DFT results

With hybrid DFT (HSE06), we obtain for Cd2SiGeP2Bi2 [C2] an atomic volume of 27 A^3/atom. Calculations on MgLaNi2P2 [P-3m1] with DFT (LDA) yield an atomic volume of 15 A^3/atom. With mBEEF, we obtain for monoclinic ordered SnSe1.25S0.75 [Cm] an atomic volume of 26 A^3/atom. With BEEF-vdW, we obtain for hexagonal KCuTe [P63/mmc] an atomic volume of 31 A^3/atom. Experimentally, it has a volume of 28.57 Å³/atom (diffraction). With DFT (PBEsol), we obtain for MgO (magnesium oxide) an atomic volume of 9 A^3/atom. In the lab, it shows a volume of 9.35 Å³/atom (300 K, diffraction). With DFT (r2SCAN), we obtain for tetragonal Cu3Ge (copper germanide) [I4/mmm] an atomic volume of 12 A^3/atom. With MACE-MPA-0 (machine-learned potential), we obtain for hexagonal HfCuP [P-6m2] an atomic volume of 15 A^3/atom. With optB88-vdW+U, we obtain for tetragonal KSrZr2O6 [P4/mmm] an atomic volume of 15 A^3/atom. Calculations on orthorhombic YAl3N4 [Pmm2] with DFT (r2SCAN) yield an atomic volume of 12 A^3/atom. Calculations on epsilon-dititanium nitride with hybrid DFT (HSE06) yield an atomic volume of 12 A^3/atom. As measured, it has a volume of 12.37 Å³/atom (diffraction). With AM05, we obtain for TiCo2Si [Fm-3m] an atomic volume of 11 A^3/atom. With SevenNet-0 (machine-learned potential), we obtain for triclinic ordered In0.5Ga0.5Se [P-1] an atomic volume of 29 A^3/atom. Calculations on MgZrIrCo [F-43m] (-1.5% biaxial strain in the (110) plane) with HSE12 yield an atomic volume of 15 A^3/atom. Calculations on cubic HfZn3 [Pm-3m] with SOGGA yield an atomic volume of 16 A^3/atom. With DFT (PBEsol), we obtain for orthorhombic Ca2MgTe2S [Immm] an atomic volume of 27 A^3/atom. Calculations on rhombohedral K2BaSnI6 [R3] with DFT (r2SCAN) yield an atomic volume of 49 A^3/atom. With TM, we obtain for tetragonal Ca3AsIBr2 [P4/mmm] an atomic volume of 31 A^3/atom. Calculations on YAuGe [P63mc] with DFT (PBEsol) yield an atomic volume of 20 A^3/atom. Experimentally, it has a volume of 20.52 Å³/atom (diffraction). With SevenNet-l3i5 (machine-learned potential), we obtain for orthorhombic GdScO3 (gadolinium scandate) [Pnma] (+3% uniaxial strain parallel to [100]) an atomic volume of 13 A^3/atom. As measured, unstrained GdScO3 (Pnma) has a volume of 12.47 Å³/atom (diffraction). Calculations on Mo2H [I41/amd] with DFT (LDA) yield an atomic volume of 11 A^3/atom. With DFT (LDA), we obtain for cubic BaSrCuAg [F-43m] an atomic volume of 27 A^3/atom. With DFT (r2SCAN), we obtain for orthorhombic Au5Tl [Cmmm] an atomic volume of 19 A^3/atom. Calculations on ZrNbCB [P4/mmm] with WC yield an atomic volume of 12 A^3/atom. Calculations on tetragonal Ag2ZnSnTe4 [I-42m] with hybrid DFT (HSE06) yield an atomic volume of 32 A^3/atom.